Compound, Symmetry, System, experiment, Functional, Remark, Result
Ti3Co2NiSi3, Amm2, -, -, PET-OMat-S (machine-learned potential), -, lowest zone-center optical phonon frequency (negative if imaginary) 99.86 cm^-1
W₂As₃, #12, "substitutional silicon impurity at the arsenic site (SiAs) (site 2 of 3), 5.56% Si doping", -, TPSS, -, N(E) within ~0.4 eV of EF 0.404 states/eV per atom
wurtzite AlP, -, "substitutional selenium impurity at the phosphorus site (SeP), on 1 of 18 sublattice sites", "undoped AlP (F-43m): band gap 2.45 eV (300 K, indirect)", DFT (r2SCAN), -, calculated widest band gap in the vicinity of the Fermi level 2.316 eV; calculated electronic gap between occupied and empty levels 0.000 eV
Zr₅C₂N₃, #12, "(100)-oriented surface, t_film = 14.6 Å", -, DFT-PBEsol, -, N(E) within ~0.2 eV of EF 0.253 states/eV per atom
Ni₃PtPd₂Co₃Fe₃, #6, -, -, EAM (force field), -, Debye temperature ΘD from the average sound velocity 320.1 K
AlGa₅P₃As₃, #25, "neutral arsenic monovacancy (VAs) (site 3 of 3), 24-atom supercell, elemental reference states", -, DFT-PBEsol, -, defect formation enthalpy ΔHf 2.83 eV
MoW₂Si₆, #21, "(001)-oriented surface, t_film = 13.2 Å", -, DFT-PBEsol, -, mean NN distance 2.496 angstrom; separation of the film's two opposite outermost atomic planes 11.08 angstrom; minimum interatomic distance 2.429 angstrom
AuPd, #166, (0001) biaxial strain ε = -0.5% (a {111} plane of the underlying cubic structure), -, DFT-PBEsol, doubtful, N(E) within ~0.4 eV of EF 0.653 states/eV per atom
cubic Cs3AlF6, Fm-3m, "(110) surface, 13.0 Å film", -, PBE0@PBE, -, calculated lowest direct band-gap energy E_dir 7.690 eV
LuMg, -, "(112̄0) surface slab, around 10 Å in thickness", -, DFT-PBEsol, -, N(E) within ~0.2 eV of EF 1.382 states/eV per atom
w-BN, -, "(112̄0)-oriented surface, t_film = 8.9 Å", "BN (cubic, F-43m): electron affinity -0.3 eV", DFT-PBEsol, -, electron affinity 2.91 eV
Zn₃Cd₂MgSe₆, #157, -, -, DFT-PBE, doubtful: the cell isn't fully relaxed, V/N 26.5 Å^3/atom
NbTaSb₂, #44, "(100)-oriented surface, t_film = 5.5 Å", -, DFT-PBEsol, -, E_surf 1.81 J/m^2
Hf₂GeSiO₈, #82, -, -, MACE-MPA-0+D3(BJ) (machine-learned potential), -, bulk elastic modulus 234 GPa
KO₃Br, #160, "(112̄0)-oriented surface, t_film = 12.1 Å", -, DFT-PBE, -, mean NN distance 1.906 angstrom; separation of the film's two opposite outermost atomic planes 11.14 angstrom; minimum interatomic distance 1.675 angstrom
InGaSbBi, R3m, "(11-20) surface, 4.5 Å film", -, DFT-PBEsol, -, E_surf 0.33 J/m^2
TiZrN₂, #187, "(112̄0)-oriented surface, t_film = 6.1 Å", -, DFT-PBEsol, -, E_surf 2.73 J/m^2
ZnCdMgTe₃, #186, -, -, DFT-PBE, -, directional harmonic mean hole mass ⟨1/mh*⟩⁻¹ 0.277 m0
Pd₂Rh, #164, "(0001)-oriented surface, t_film = 20.2 Å", -, DFT-PBE, -, mean NN distance 2.737 angstrom; separation of the film's two opposite outermost atomic planes 17.95 angstrom; minimum interatomic distance 2.729 angstrom
HfPbSrBaO₆, #216, -, -, WC, doubtful: it includes the strain energy of another functional's geometry, ΔHf -2.56 eV per atom
Nb₂WTa₅C₆, #6, -, -, DFT-PBE, -, V/N 12.3 Å^3/atom
Cs₂GeCl₆, -, "(111) surface slab, ≈11 Å thick, Cs → Li substitution at the outermost Cs sites", -, DFT-PBE, -, electron affinity 5.77 eV
Nb2O5, Pmmn, -, "Nb2O5 (orthorhombic, Pbam): band gap 3.5 eV", HSE06@PBE, -, calculated lowest direct band-gap energy E_dir 4.791 eV
GaV₃, #65, "(010)-oriented surface, t_film = 4.2 Å", -, DFT-PBE, -, electron work function 4.49 eV
SnNbS₄, #10, "isolated sheet, 2-layer slab", -, DFT (LDA), -, N(E) within ~0.2 eV of EF 0.428 states/eV per atom
AgLiH4N2, Fdd2, -, -, DFT-PBE, -, directional harmonic mean hole mass ⟨1/mh*⟩⁻¹ 1.541 m0
Sn₃Si₅C₄Ge₄, #156, "neutral germanium monovacancy (VGe) (site 4 of 4), 48-atom supercell, elemental reference states", -, TPSS, doubtful: it includes the strain energy of another functional's geometry, defect formation enthalpy ΔHf -2.13 eV
MoNi3, Pmmn, -, volume 11.90 Å³/atom (diffraction), PET-OMAD-S (machine-learned potential), -, V/N 11.4 Å^3/atom
ZnMg₃O₄, #221, "neutral zinc monovacancy (VZn), 32-atom supercell, elemental reference states", -, DFT-PBEsol, -, defect formation enthalpy ΔHf 3.89 eV
α-MoSi₂, -, "(001)-oriented surface, t_film = 15.6 Å", -, vdW-DF-cx, doubtful: it includes the strain energy of another functional's geometry, E_surf 2.74 J/m^2
LiBGeO₄, #82, "(100)-oriented surface, t_film = 11.3 Å", -, DFT-PBEsol, -, mean NN distance 1.574 angstrom; separation of the film's two opposite outermost atomic planes 10.37 angstrom; minimum interatomic distance 1.439 angstrom
AlInPAs, #160, -, -, hybrid DFT (HSE06), -, calculated lowest direct band-gap energy E_dir 1.405 eV